Relaxed structures from a DFT study of Ag on Bi's site in SrBi2Ta2O9 (Cmc21)

They can include metastable forms and reference structures, such as a clean host or a free molecule. Learned potentials proposed many of the starting structures, and made any amorphous part.

A periodic cell (1 Ag, 35 Bi, 162 O, 18 Sr and 36 Ta atoms, charge +1, atomic moments summing to 0.9 μB), relaxed in r2SCAN:
252
Lattice="12.5713 8.3291 0 12.5713 -8.3291 0 0 0 -16.6749" pbc="T T T"
Ag 6.046 1.403 -16.462
Bi 17.593 -1.235 -16.297
Bi 20.114 1.534 -16.275
Bi 17.599 4.296 -16.289
Bi 7.624 4.393 -16.264
Bi 7.622 -1.372 -16.247
O 10.456 -2.701 -15.539
O 14.722 -2.707 -15.524
O 2.137 0.054 -15.487
O 23.024 0.067 -15.52
O 10.437 2.848 -15.524
O 14.691 2.844 -15.516
O 10.853 -5.503 -15.402
O 14.412 -5.503 -15.393
O 10.882 0.047 -15.396
O 14.268 0.039 -15.404
O 10.885 5.6 -15.406
O 14.263 5.597 -15.4
O 6.316 -2.73 -15.097
O 18.858 -2.689 -15.137
O 6.31 -0.004 -15.096
O 18.859 0.082 -15.104
O 6.403 2.818 -15.092
O 18.838 2.841 -15.09
O 12.558 -7.158 -14.111
O 12.575 -1.659 -14.1
O 8.63 -1.077 -14.135
O 16.525 -1.006 -14.112
O 21.195 1.758 -14.112
O 12.565 3.903 -14.089
O 16.52 4.547 -14.118
O 8.634 4.562 -14.133
Ta 10.486 -6.939 -14.005
Sr 12.585 -4.191 -13.995
Ta 10.504 -1.396 -14.012
Ta 14.68 -1.387 -14.009
Ta 2.175 1.395 -13.997
Sr 12.576 1.386 -13.991
Ta 10.492 4.17 -14.011
Ta 14.668 4.172 -14.012
Sr 12.581 6.968 -13.987
O 3.976 1.75 -13.792
Bi 17.57 -4.492 -13.542
Bi 7.553 -4.372 -13.501
Bi 5.015 -1.582 -13.497
Bi 20.088 -1.584 -13.5
Bi 7.594 1.179 -13.455
Bi 17.594 1.201 -13.523
O 10.474 -2.872 -12.742
O 14.683 -2.865 -12.742
O 2.06 -0.096 -12.73
O 23.047 -0.09 -12.734
O 10.441 2.688 -12.743
O 14.681 2.689 -12.74
O 10.867 -5.614 -12.614
O 14.22 -5.609 -12.621
O 10.869 -0.069 -12.625
O 14.262 -0.065 -12.624
O 10.876 5.487 -12.618
O 14.261 5.483 -12.62
O 6.294 -2.893 -12.318
O 18.822 -2.898 -12.32
O 6.284 -0.123 -12.319
O 18.856 -0.105 -12.319
O 6.344 2.658 -12.306
O 18.838 2.664 -12.313
O 16.515 -4.59 -11.37
O 3.944 -1.778 -11.361
O 8.62 -4.558 -11.322
O 12.57 -3.926 -11.282
O 21.189 -1.781 -11.328
O 8.629 0.982 -11.336
O 16.514 0.991 -11.326
O 12.559 1.624 -11.309
O 12.567 7.16 -11.278
Sr 12.572 -6.967 -11.216
Ta 10.473 -4.188 -11.227
Ta 14.664 -4.199 -11.242
Sr 12.575 -1.412 -11.203
Ta 10.487 1.37 -11.224
Ta 14.673 1.366 -11.231
Sr 12.573 4.151 -11.197
Ta 10.466 6.917 -11.228
Ta 14.66 6.922 -11.232
Bi 17.596 -1.245 -10.756
Bi 7.521 4.325 -10.764
Bi 7.545 -1.255 -10.723
Bi 5.027 1.532 -10.748
Bi 20.108 1.534 -10.74
Bi 17.601 4.308 -10.742
O 10.444 -2.702 -9.96
O 14.699 -2.714 -9.961
O 23.017 0.065 -9.955
O 10.451 2.844 -9.956
O 14.681 2.841 -9.956
O 2.124 0.06 -9.95
O 10.872 -5.51 -9.837
O 14.278 -5.515 -9.842
O 10.873 0.046 -9.838
O 14.259 0.042 -9.844
O 10.864 5.592 -9.837
O 14.276 5.593 -9.838
O 6.292 -2.708 -9.541
O 18.831 -2.704 -9.541
O 6.273 0.067 -9.543
O 18.867 0.066 -9.547
O 18.839 2.845 -9.543
O 6.292 2.852 -9.548
O 12.569 -7.197 -8.522
Ta 10.472 -6.938 -8.452
Ta 14.671 -6.935 -8.45
O 12.567 -1.645 -8.52
Ta 14.671 -1.387 -8.455
O 8.617 -1.012 -8.541
O 16.518 -1.01 -8.546
O 3.951 1.761 -8.54
O 21.191 1.765 -8.543
O 12.572 3.916 -8.515
O 8.616 4.543 -8.524
O 16.521 4.538 -8.542
Sr 12.574 -4.166 -8.434
Ta 10.47 -1.385 -8.45
Sr 12.574 1.393 -8.423
Ta 10.46 4.174 -8.446
Ta 14.668 4.171 -8.449
Sr 12.572 6.941 -8.43
Bi 7.542 -4.369 -7.966
Bi 17.596 -4.357 -7.978
Bi 5.016 -1.586 -7.971
Bi 20.101 -1.578 -7.98
Bi 7.538 1.192 -7.968
Bi 17.591 1.189 -7.975
O 10.447 -2.863 -7.178
O 14.687 -2.864 -7.178
O 2.118 -0.08 -7.17
O 23.025 -0.087 -7.172
O 10.451 2.688 -7.182
O 14.687 2.691 -7.176
O 10.872 -5.614 -7.061
O 14.262 -5.612 -7.065
O 10.869 -0.058 -7.062
O 14.271 -0.06 -7.064
O 10.878 5.495 -7.056
O 14.275 5.498 -7.059
O 6.296 -2.879 -6.762
O 18.834 -2.875 -6.768
O 6.261 -0.11 -6.766
O 18.865 -0.103 -6.767
O 6.291 2.668 -6.766
O 18.831 2.673 -6.766
O 8.617 -4.571 -5.771
O 16.513 -4.589 -5.769
O 3.953 -1.789 -5.774
O 8.612 0.995 -5.758
O 16.519 0.984 -5.769
Sr 12.57 -6.954 -5.66
Ta 10.466 -4.187 -5.674
Ta 14.667 -4.187 -5.673
O 12.564 -3.921 -5.741
O 21.194 -1.797 -5.748
Sr 12.569 -1.399 -5.664
Ta 10.461 1.371 -5.676
Ta 14.672 1.373 -5.672
O 12.571 1.626 -5.737
Sr 12.576 4.149 -5.653
Ta 10.475 6.92 -5.668
Ta 14.678 6.927 -5.668
O 12.58 7.189 -5.729
Bi 7.512 -1.259 -5.223
Bi 17.577 -1.217 -5.197
Bi 20.094 1.545 -5.199
Bi 5.028 1.565 -5.21
Bi 17.593 4.321 -5.195
Bi 7.547 4.362 -5.204
O 10.425 -2.709 -4.4
O 14.692 -2.709 -4.4
O 2.174 0.083 -4.388
O 23.031 0.072 -4.394
O 10.452 2.85 -4.403
O 14.71 2.854 -4.396
O 10.876 -5.51 -4.28
O 14.243 -5.507 -4.289
O 14.266 0.047 -4.286
O 10.853 0.052 -4.283
O 10.889 5.599 -4.282
O 14.272 5.605 -4.282
O 6.285 -2.705 -3.994
O 18.806 -2.713 -3.992
O 6.294 0.085 -3.995
O 18.866 0.061 -3.991
O 18.83 2.846 -3.99
O 6.313 2.86 -3.991
O 12.595 -7.193 -2.967
O 12.547 -1.625 -3.012
O 8.62 -0.994 -2.964
O 16.516 -1.028 -2.975
O 21.194 1.768 -2.983
O 3.935 1.919 -3
O 12.58 3.915 -2.973
O 8.627 4.558 -3.016
O 16.517 4.607 -2.958
Ta 10.466 -6.93 -2.894
Ta 14.648 -6.924 -2.887
Sr 12.567 -4.152 -2.882
Ta 10.499 -1.385 -2.897
Ta 14.666 -1.374 -2.9
Sr 12.568 1.397 -2.883
Ta 10.468 4.174 -2.895
Ta 14.655 4.182 -2.884
Sr 12.573 6.946 -2.871
Bi 7.67 1.097 -2.535
Bi 7.533 -4.369 -2.419
Bi 17.647 -4.43 -2.358
Bi 4.976 -1.643 -2.38
Bi 20.098 -1.572 -2.439
Bi 17.599 1.189 -2.391
O 10.492 -2.864 -1.625
O 14.574 -2.828 -1.624
O 2.145 -0.072 -1.619
O 23.036 -0.083 -1.625
O 10.461 2.691 -1.63
O 14.694 2.703 -1.618
O 10.888 -5.611 -1.503
O 14.255 -5.602 -1.504
O 10.897 -0.063 -1.51
O 14.254 -0.046 -1.516
O 10.883 5.493 -1.507
O 14.248 5.504 -1.507
O 6.426 2.675 -1.267
O 6.31 -2.867 -1.201
O 18.851 -2.902 -1.249
O 6.305 -0.055 -1.184
O 18.875 -0.12 -1.21
O 18.839 2.673 -1.206
O 16.532 -4.387 -0.446
O 3.937 -1.844 -0.251
O 8.653 0.946 -0.258
O 8.613 -4.529 -0.217
O 21.199 -1.788 -0.223
O 16.517 0.991 -0.223
O 12.574 1.631 -0.185
O 12.582 7.196 -0.188
Sr 12.588 -6.945 -0.065
Ta 10.46 -4.193 -0.117
Ta 14.662 -4.173 -0.13
O 12.596 -3.956 -0.14
Ta 2.106 -1.394 -0.103
Sr 12.581 -1.415 -0.097
Ta 10.481 1.365 -0.116
Ta 14.668 1.367 -0.117
Sr 12.574 4.15 -0.096
Ta 10.482 6.926 -0.117

A periodic cell (1 Ag, 35 Bi, 162 O, 18 Sr and 36 Ta atoms, charge +3, atomic moments summing to 0.9 μB), relaxed in r2SCAN with forces of up to 0.15 eV/Å left:
252
Lattice="12.5713 8.3291 0 12.5713 -8.3291 0 0 0 -16.6749" pbc="T T T"
Ag 5.702 1.192 -16.588
Bi 20.061 1.519 -16.36
Bi 7.672 4.586 -16.361
Bi 7.639 -1.374 -16.255
Bi 17.571 -1.236 -16.303
Bi 17.602 4.282 -16.299
O 10.429 -2.713 -15.5
O 14.658 -2.703 -15.503
O 2.103 0.055 -15.522
O 23.048 0.079 -15.491
O 14.703 2.843 -15.511
O 10.476 2.859 -15.519
O 10.861 -5.538 -15.372
O 14.394 -5.515 -15.384
O 10.876 0.043 -15.394
O 14.285 0.041 -15.388
O 10.91 5.598 -15.4
O 14.273 5.599 -15.41
O 6.218 -0.111 -15.167
O 4.862 2.363 -15.164
O 6.347 -2.789 -15.078
O 18.841 -2.74 -15.088
O 18.864 0.047 -15.107
O 18.821 2.802 -15.098
O 4.159 1.644 -14.294
O 12.561 -1.636 -14.07
O 16.539 -1.065 -14.096
O 8.615 -1.007 -14.095
O 12.588 3.93 -14.067
O 16.534 4.532 -14.115
O 8.638 4.59 -14.146
O 12.639 -7.199 -14.045
Ta 14.505 -6.979 -14.031
Sr 12.578 -4.137 -14.005
Ta 10.498 -1.377 -14
Ta 14.679 -1.371 -14.007
Sr 12.577 1.401 -14.002
Ta 22.932 1.409 -14.002
O 21.12 1.691 -14.028
Ta 10.477 4.176 -14.013
Ta 14.673 4.168 -14.015
Sr 12.568 6.89 -13.982
Bi 7.505 -4.334 -13.526
Bi 5.001 -1.619 -13.517
Bi 20.128 -1.5 -13.501
Bi 17.611 1.22 -13.527
Bi 7.609 1.144 -13.397
Bi 17.514 -4.083 -13.256
O 2.267 -0.066 -12.761
O 10.446 2.696 -12.756
O 10.475 -2.863 -12.73
O 14.701 -2.861 -12.745
O 23.072 -0.074 -12.747
O 14.678 2.7 -12.727
O 10.882 -5.62 -12.629
O 14.406 -5.626 -12.629
O 10.869 -0.058 -12.617
O 14.272 -0.053 -12.61
O 10.88 5.497 -12.614
O 14.304 5.511 -12.628
O 6.249 2.72 -12.471
O 6.306 -2.882 -12.309
O 18.838 -2.76 -12.261
O 6.254 -0.11 -12.328
O 18.887 -0.053 -12.306
O 18.811 2.698 -12.314
O 8.613 1.029 -11.434
O 8.617 -4.538 -11.31
O 16.557 -4.402 -11.281
O 12.608 -3.955 -11.34
O 3.974 -1.786 -11.317
O 21.211 -1.736 -11.342
O 16.528 1.024 -11.297
O 12.536 1.633 -11.303
O 12.613 7.205 -11.348
Sr 12.567 -6.94 -11.166
Ta 10.451 -4.186 -11.233
Ta 14.631 -4.153 -11.204
Ta 2.127 -1.403 -11.222
Sr 12.563 -1.398 -11.199
Ta 10.513 1.391 -11.227
Ta 14.689 1.372 -11.226
Sr 12.597 4.163 -11.22
Ta 10.497 6.933 -11.233
Bi 7.522 -1.269 -10.708
Bi 17.597 -1.188 -10.69
Bi 5.048 1.557 -10.689
Bi 20.1 1.562 -10.738
Bi 17.591 4.317 -10.729
Bi 7.613 4.372 -10.651
O 10.493 -2.712 -9.961
O 14.648 -2.681 -9.952
O 2.125 0.091 -9.972
O 23.068 0.082 -9.959
O 10.423 2.865 -9.971
O 14.665 2.857 -9.957
O 10.888 -5.497 -9.842
O 14.301 -5.492 -9.838
O 10.826 0.059 -9.84
O 14.257 0.062 -9.835
O 10.9 5.618 -9.849
O 14.283 5.613 -9.838
O 6.337 2.878 -9.562
O 6.293 -2.698 -9.532
O 18.86 -2.664 -9.515
O 6.268 0.09 -9.547
O 18.88 0.105 -9.514
O 18.837 2.864 -9.531
O 8.607 -1.045 -8.554
O 3.969 1.76 -8.579
O 8.637 4.573 -8.592
O 12.597 -7.172 -8.522
O 12.557 -1.612 -8.515
O 16.511 -1.002 -8.537
O 21.199 1.767 -8.542
O 12.553 3.921 -8.532
O 16.523 4.529 -8.528
Ta 10.473 -6.924 -8.448
Sr 12.57 -4.153 -8.405
Ta 10.464 -1.385 -8.442
Ta 14.658 -1.365 -8.432
Ta 2.109 1.396 -8.438
Sr 12.568 1.392 -8.416
Ta 10.504 4.181 -8.443
Ta 14.677 4.177 -8.445
Sr 12.58 6.962 -8.421
Bi 7.549 -4.342 -7.96
Bi 17.611 -4.324 -7.958
Bi 5.016 -1.564 -7.939
Bi 20.118 -1.525 -7.934
Bi 7.556 1.198 -7.934
Bi 17.584 1.231 -7.944
O 10.449 -2.858 -7.171
O 14.673 -2.852 -7.177
O 2.136 -0.085 -7.184
O 23.042 -0.071 -7.175
O 10.443 2.704 -7.184
O 14.67 2.7 -7.175
O 10.878 -5.606 -7.061
O 14.29 -5.606 -7.058
O 10.853 -0.051 -7.062
O 10.863 5.505 -7.059
O 14.261 5.498 -7.062
O 14.262 -0.047 -7.05
O 6.293 -2.883 -6.756
O 18.843 -2.859 -6.762
O 6.275 -0.108 -6.76
O 6.314 2.691 -6.783
O 18.832 2.693 -6.754
O 18.858 -0.082 -6.749
O 8.619 -4.572 -5.768
O 16.526 -4.542 -5.771
O 3.95 -1.782 -5.769
O 21.195 -1.75 -5.756
O 8.613 1.009 -5.758
O 16.516 1.009 -5.766
Ta 10.468 -4.184 -5.664
Ta 14.673 -4.179 -5.662
O 12.566 -3.926 -5.738
Ta 10.471 1.377 -5.664
Ta 14.669 1.381 -5.662
O 12.564 1.636 -5.735
Ta 10.474 6.932 -5.666
Ta 14.671 6.925 -5.666
O 12.575 7.185 -5.743
Sr 12.573 -6.946 -5.646
Sr 12.561 -1.4 -5.645
Sr 12.572 4.158 -5.642
Bi 7.548 -1.231 -5.186
Bi 17.586 -1.227 -5.202
Bi 5.034 1.579 -5.186
Bi 20.104 1.563 -5.183
Bi 7.549 4.334 -5.199
Bi 17.605 4.318 -5.213
O 10.43 -2.71 -4.387
O 14.685 -2.697 -4.397
O 2.106 0.077 -4.396
O 23.034 0.074 -4.383
O 10.451 2.857 -4.395
O 14.715 2.865 -4.393
O 10.865 -5.509 -4.275
O 14.253 -5.501 -4.28
O 10.856 0.056 -4.279
O 14.264 0.059 -4.277
O 10.878 5.602 -4.282
O 14.273 5.604 -4.281
O 6.297 -2.706 -3.992
O 18.863 -2.658 -4.023
O 6.296 0.102 -3.989
O 18.862 0.066 -3.971
O 6.338 2.858 -4.009
O 18.83 2.857 -3.983
O 12.544 -1.621 -2.987
O 8.621 -0.973 -2.993
O 16.515 -1.019 -2.967
O 3.938 1.807 -3.033
O 21.179 1.773 -2.98
O 12.587 3.92 -2.961
O 8.621 4.549 -2.987
O 12.563 -7.182 -2.924
Ta 10.459 -6.928 -2.89
Ta 14.673 -6.927 -2.89
Sr 12.566 -4.155 -2.866
Ta 10.477 -1.379 -2.885
Ta 14.661 -1.37 -2.895
Sr 12.557 1.393 -2.86
Ta 10.464 4.181 -2.89
Ta 14.653 4.174 -2.885
O 16.514 4.62 -2.933
Sr 12.575 6.955 -2.889
Bi 7.612 1.224 -2.558
Bi 20.08 -1.532 -2.519
Bi 7.545 -4.37 -2.418
Bi 17.542 -4.371 -2.373
Bi 4.992 -1.673 -2.43
Bi 17.559 1.181 -2.4
O 10.457 -2.855 -1.597
O 14.586 -2.834 -1.616
O 2.115 -0.083 -1.621
O 22.977 -0.072 -1.596
O 10.467 2.702 -1.615
O 14.712 2.704 -1.612
O 10.854 -5.603 -1.497
O 14.284 -5.599 -1.499
O 10.87 -0.053 -1.497
O 14.258 -0.049 -1.509
O 10.873 5.507 -1.501
O 14.238 5.511 -1.502
O 18.89 -2.863 -1.251
O 6.224 2.581 -1.292
O 6.315 -2.873 -1.195
O 6.402 -0.109 -1.227
O 18.871 -0.093 -1.208
O 18.825 2.674 -1.205
O 16.531 -4.356 -0.332
O 8.611 -4.561 -0.189
O 3.96 -1.812 -0.23
O 8.621 0.996 -0.184
O 16.518 0.96 -0.216
O 12.596 1.62 -0.172
O 12.543 7.2 -0.183
Sr 12.568 -6.929 -0.147
Ta 10.46 -4.189 -0.104
Ta 14.688 -4.164 -0.121
O 12.558 -3.972 -0.128
O 21.214 -1.86 -0.102
Sr 12.574 -1.411 -0.095
Ta 10.445 1.365 -0.108
Ta 14.66 1.366 -0.114
Sr 12.575 4.13 -0.092
Ta 10.547 6.94 -0.108
Ta 14.708 6.911 -0.127

A periodic cell (1 Ag, 35 Bi, 162 O, 18 Sr and 36 Ta atoms, charge +2), relaxed in r2SCAN with forces of up to 0.13 eV/Å left:
252
Lattice="12.5713 8.3291 0 12.5713 -8.3291 0 0 0 -16.6749" pbc="T T T"
Bi 7.572 4.562 -16.427
Bi 7.544 -1.212 -16.286
Bi 17.554 -1.18 -16.317
Bi 20.093 1.554 -16.284
Bi 17.593 4.337 -16.306
O 4.971 3.157 -15.909
O 10.463 -2.706 -15.53
O 14.76 -2.689 -15.529
O 2.139 0.066 -15.484
O 22.961 0.063 -15.527
O 10.486 2.85 -15.528
O 14.691 2.851 -15.521
O 10.865 -5.487 -15.427
O 14.418 -5.499 -15.369
O 14.271 0.049 -15.401
O 10.877 0.051 -15.415
O 10.892 5.601 -15.411
O 14.255 5.612 -15.411
O 18.846 -2.644 -15.165
O 6.188 0.125 -15.178
O 6.295 -2.676 -15.109
O 18.844 0.111 -15.117
O 18.823 2.875 -15.105
O 8.607 4.558 -14.17
O 12.526 -7.16 -14.129
O 12.571 -1.654 -14.109
O 8.621 -0.972 -14.117
O 16.522 -0.986 -14.114
O 21.189 1.796 -14.146
O 12.575 3.928 -14.077
O 16.506 4.574 -14.126
Ta 10.478 -6.936 -14.019
Sr 12.544 -4.183 -13.989
Ta 10.497 -1.378 -14.022
Ta 14.676 -1.37 -14.01
Ta 2.162 1.397 -13.972
Sr 12.567 1.412 -14.011
Ta 10.451 4.181 -14.031
Ta 14.652 4.178 -14.017
Sr 12.572 6.96 -13.98
O 3.936 1.76 -13.656
Bi 7.524 -4.343 -13.537
Bi 4.996 -1.564 -13.549
Bi 20.062 -1.579 -13.521
Bi 7.615 1.122 -13.46
Bi 17.576 1.228 -13.531
Bi 17.4 -4.392 -13.343
O 14.701 -2.873 -12.765
O 10.436 2.703 -12.756
O 10.442 -2.851 -12.746
O 2.002 -0.101 -12.73
O 23.017 -0.068 -12.735
O 14.684 2.69 -12.748
O 10.844 -5.595 -12.623
O 14.169 -5.606 -12.612
O 10.891 -0.058 -12.643
O 14.256 -0.06 -12.618
O 10.842 5.502 -12.634
O 14.265 5.489 -12.616
O 6.318 2.696 -12.411
O 6.271 -2.873 -12.335
O 18.774 -2.852 -12.302
O 6.29 -0.13 -12.342
O 18.845 -0.078 -12.332
O 18.825 2.69 -12.33
O 16.479 -4.547 -11.366
O 8.626 0.976 -11.444
O 8.584 -4.525 -11.315
O 12.562 -3.888 -11.305
O 21.162 -1.777 -11.333
O 3.936 -1.746 -11.349
O 16.515 1.016 -11.322
O 12.539 1.634 -11.317
O 12.533 7.146 -11.277
Sr 12.539 -6.988 -11.219
Ta 10.425 -4.183 -11.238
Ta 14.567 -4.18 -11.228
Sr 12.553 -1.383 -11.2
Ta 10.498 1.384 -11.242
Ta 14.674 1.375 -11.238
Sr 12.552 4.167 -11.217
Ta 10.446 6.916 -11.237
Ta 14.653 6.917 -11.231
Bi 17.588 -1.225 -10.764
Bi 5.032 1.496 -10.778
Bi 20.093 1.545 -10.761
Bi 7.533 4.345 -10.773
Bi 17.585 4.319 -10.772
Bi 7.537 -1.29 -10.744
O 10.438 -2.702 -9.966
O 14.673 -2.698 -9.967
O 2.088 0.071 -9.965
O 22.997 0.069 -9.96
O 10.413 2.841 -9.968
O 14.663 2.849 -9.967
O 10.864 -5.498 -9.855
O 14.25 -5.5 -9.841
O 10.835 0.056 -9.849
O 14.254 0.055 -9.847
O 10.829 5.589 -9.845
O 14.261 5.595 -9.841
O 6.283 -2.71 -9.562
O 18.825 -2.697 -9.555
O 6.282 0.071 -9.582
O 18.869 0.073 -9.559
O 6.289 2.855 -9.616
O 18.82 2.851 -9.563
O 8.607 -1.029 -8.553
O 3.942 1.748 -8.597
O 21.178 1.783 -8.56
O 12.552 -7.189 -8.53
O 12.552 -1.633 -8.535
Ta 10.464 -1.387 -8.453
Ta 14.665 -1.375 -8.455
O 16.51 -1.005 -8.546
Ta 2.091 1.387 -8.463
Ta 23.029 1.395 -8.463
O 12.549 3.915 -8.531
Ta 10.447 4.169 -8.453
Ta 14.659 4.168 -8.457
O 8.595 4.528 -8.55
O 16.508 4.542 -8.547
Sr 12.551 -4.161 -8.418
Sr 12.565 1.392 -8.426
Sr 12.548 6.938 -8.446
Bi 7.534 -4.368 -7.992
Bi 17.611 -4.356 -8.034
Bi 5.001 -1.591 -7.986
Bi 20.1 -1.559 -8.008
Bi 7.554 1.18 -8.003
Bi 17.582 1.206 -7.995
O 10.442 -2.859 -7.178
O 14.672 -2.856 -7.182
O 2.108 -0.078 -7.183
O 23.003 -0.074 -7.179
O 10.449 2.684 -7.179
O 14.681 2.69 -7.183
O 10.856 -5.61 -7.069
O 14.267 -5.615 -7.074
O 10.868 -0.061 -7.064
O 14.258 -0.059 -7.067
O 10.843 5.493 -7.066
O 14.251 5.493 -7.072
O 6.277 -2.885 -6.783
O 18.839 -2.879 -6.81
O 6.283 -0.125 -6.81
O 18.867 -0.091 -6.798
O 6.306 2.67 -6.846
O 18.822 2.681 -6.782
O 8.608 -4.558 -5.77
O 16.517 -4.583 -5.77
O 12.561 -3.937 -5.752
O 3.936 -1.781 -5.791
O 21.181 -1.774 -5.756
O 8.622 0.98 -5.757
O 16.52 0.969 -5.792
O 12.554 7.179 -5.767
Sr 12.561 -6.956 -5.661
Ta 10.463 -4.191 -5.679
Ta 14.671 -4.194 -5.687
Sr 12.581 -1.413 -5.654
Ta 10.469 1.361 -5.676
Ta 14.667 1.371 -5.671
O 12.581 1.621 -5.733
Sr 12.561 4.145 -5.663
Ta 10.465 6.928 -5.679
Ta 14.654 6.917 -5.687
Bi 7.524 -1.267 -5.254
Bi 5.018 1.546 -5.278
Bi 7.572 4.357 -5.3
Bi 17.576 -1.187 -5.248
Bi 20.108 1.572 -5.217
Bi 17.571 4.324 -5.236
O 10.471 -2.72 -4.391
O 14.681 -2.727 -4.398
O 2.071 0.052 -4.394
O 23.035 0.069 -4.386
O 10.464 2.835 -4.399
O 14.732 2.848 -4.4
O 10.865 -5.512 -4.288
O 14.241 -5.515 -4.295
O 10.89 0.031 -4.282
O 14.283 0.035 -4.285
O 10.884 5.597 -4.295
O 14.255 5.596 -4.3
O 6.32 2.871 -4.125
O 6.272 -2.708 -4.022
O 18.848 -2.709 -4.049
O 6.3 0.091 -4.05
O 18.876 0.062 -4.011
O 18.815 2.857 -4.014
O 3.944 1.775 -3.127
O 8.626 -1.034 -3.002
O 16.539 -1.018 -3.034
O 21.187 1.788 -3.008
O 12.598 3.903 -2.981
O 8.628 4.546 -3.022
O 16.506 4.63 -2.979
O 12.562 -7.161 -2.92
Ta 10.46 -6.928 -2.895
Sr 12.566 -4.175 -2.908
O 12.598 -1.657 -2.931
Ta 10.481 -1.388 -2.901
Ta 14.697 -1.391 -2.899
Ta 2.117 1.397 -2.911
Sr 12.58 1.384 -2.875
Ta 10.462 4.183 -2.908
Ta 14.64 4.183 -2.891
Sr 12.578 6.965 -2.892
Bi 17.628 -4.311 -2.632
Bi 7.627 1.181 -2.64
Bi 7.49 -4.343 -2.465
Bi 20.08 -1.522 -2.54
Bi 4.961 -1.645 -2.447
Bi 17.584 1.206 -2.4
O 10.509 -2.861 -1.602
O 14.823 -2.889 -1.617
O 2.114 -0.072 -1.616
O 22.966 -0.079 -1.619
O 10.469 2.708 -1.623
O 14.718 2.701 -1.627
O 10.865 -5.586 -1.491
O 14.356 -5.6 -1.497
O 14.303 -0.078 -1.505
O 10.861 -0.049 -1.517
O 6.318 2.649 -1.524
O 10.902 5.5 -1.523
O 14.243 5.513 -1.505
O 18.85 -2.87 -1.328
O 6.343 -0.054 -1.255
O 6.287 -2.847 -1.236
O 18.874 -0.105 -1.233
O 18.821 2.693 -1.225
O 3.942 -1.8 -0.255
O 8.562 -4.501 -0.183
O 16.705 -4.538 -0.197
O 21.206 -1.909 -0.209
O 8.615 1.016 -0.215
O 16.526 0.996 -0.227
O 12.597 1.613 -0.212
O 12.537 7.213 -0.183
Sr 12.597 -6.939 -0.086
Ta 10.377 -4.192 -0.122
Ta 14.588 -4.16 -0.106
O 12.672 -3.933 -0.145
Ta 2.12 -1.385 -0.107
Sr 12.552 -1.365 -0.108
Ag 5.669 1.439 -0.061
Ta 10.441 1.378 -0.132
Ta 14.659 1.377 -0.12
Sr 12.572 4.139 -0.098
Ta 10.519 6.931 -0.125

A periodic cell (1 Ag, 15 Bi, 72 O, 8 Sr and 16 Ta atoms, charge +2), relaxed in r2SCAN with forces of up to 0.60 eV/Å left:
112
Lattice="0 0 -11.1166 0 11.1055 -5.5583 12.5713 -2.7764 0" pbc="T T T"
O 10.433 8.398 -15.494
O 1.73 8.345 -15.386
O 6.241 8.49 -15.056
O 8.622 4.559 -14.143
Ta 10.463 4.171 -13.998
O 0.021 6.688 -14.033
Ta 2.1 6.935 -13.96
O 3.949 7.343 -14.05
Sr 0.008 9.697 -13.988
Bi 5.04 4.134 -13.669
Bi 7.485 6.879 -13.59
Bi 4.943 9.562 -13.482
O 6.398 2.686 -12.66
O 10.475 2.678 -12.738
O 2.226 5.414 -12.71
O 10.435 8.239 -12.737
O 1.713 2.697 -12.608
O 10.835 5.482 -12.598
O 1.694 8.246 -12.58
O 6.303 5.489 -12.354
O 6.262 8.253 -12.299
O 8.676 0.907 -11.438
O 6.51 2.654 -11.265
O 0.034 4.382 -11.291
O 8.606 6.644 -11.288
O 12.554 7.159 -11.29
O 3.958 9.318 -11.3
Sr 12.568 -1.429 -11.195
Ta 10.491 1.361 -11.229
Ta 2.115 4.098 -11.191
Sr 12.56 4.131 -11.184
Ta 10.541 6.95 -11.225
Ta 2.111 9.688 -11.202
O 3.953 3.528 -11.115
Bi 7.406 -1.012 -10.775
Bi 7.78 4.684 -10.78
Bi 4.998 7.071 -10.696
Ag 4.994 1.924 -10.237
O 10.454 2.822 -9.952
O 10.492 8.404 -9.953
O 2.041 0.034 -9.93
O 2.125 5.592 -9.945
O 10.866 0.027 -9.833
O 1.629 2.79 -9.813
O 10.831 5.584 -9.847
O 1.696 8.356 -9.826
O 6.175 0.358 -9.542
O 6.298 5.608 -9.544
O 6.284 8.396 -9.528
O 8.611 4.543 -8.566
O 12.55 -1.656 -8.473
O 3.891 1.72 -8.542
O 12.557 3.915 -8.509
O 3.957 7.265 -8.541
Ta 10.435 -1.367 -8.438
O 8.596 -0.94 -8.44
Ta 2.017 1.372 -8.433
Sr 12.556 1.394 -8.428
Ta 10.468 4.16 -8.425
Ta 2.101 6.935 -8.437
Sr 0.002 9.693 -8.396
Bi 5.017 9.587 -7.97
Bi 7.615 1.174 -7.852
Bi 7.503 6.82 -7.892
Bi 4.892 4.127 -7.71
O 2.096 -0.122 -7.163
O 10.43 2.668 -7.18
O 2.128 5.441 -7.181
O 10.46 8.224 -7.172
O 10.884 -0.059 -7.041
O 1.707 2.696 -7.031
O 10.84 5.476 -7.041
O 1.714 8.247 -7.044
O 6.264 2.709 -6.87
O 6.292 -0.127 -6.771
O 6.206 5.526 -6.697
O 6.275 8.278 -6.737
O 8.612 1.001 -5.762
O 3.944 3.837 -5.768
O 3.957 9.333 -5.752
Ta 10.473 1.363 -5.653
O 0.008 4.42 -5.747
O 8.602 6.546 -5.743
O 12.558 7.142 -5.737
Ta 2.1 9.695 -5.652
Sr 0.002 1.363 -5.631
Ta 2.021 4.154 -5.638
Sr 12.57 4.177 -5.624
Ta 10.464 6.924 -5.646
Bi 7.507 -1.331 -5.255
Bi 5.017 1.538 -5.157
Bi 7.576 4.379 -5.152
Bi 4.958 7.237 -5.171
O 2.104 0.051 -4.386
O 10.473 2.845 -4.395
O 2.11 5.604 -4.363
O 10.884 0.053 -4.268
O 1.683 2.813 -4.277
O 10.881 5.589 -4.269
O 6.285 0.056 -4.049
O 6.252 2.93 -4.035
O 6.236 5.661 -3.953
O 3.947 1.779 -3.087
O 8.65 -1.042 -2.987
O 0.013 1.117 -2.958
Ta 10.524 -1.399 -2.872
Ta 2.118 1.385 -2.869
Sr 0.014 4.167 -2.834
Bi 7.708 1.009 -2.56
O 2.126 -0.107 -1.617
O 10.925 -0.074 -1.504
O 6.322 -0.109 -1.343

The host's own cell (SrBi2Ta2O9), relaxed in HSE06 with the lattice held:
{"group": "Cmc2_1", "cell": {"a": 25.143, "b": 5.553, "c": 5.558}, "sites": [["Bi", "8b", 0.2001, 0.2165, 0.4204], ["O", "4a", 0, 0.2934, 0.0365], ["O", "8b", 0.067, 0.0073, 0.7755], ["O", "8b", 0.0831, 0.4896, 0.2911], ["O", "8b", 0.1559, 0.1824, 0.0426], ["O", "8b", 0.2492, 0.0245, 0.719], ["Sr", "4a", 0, 0.2525, 0.5196], ["Ta", "8b", 0.0827, 0.2479, 0.0218]]}
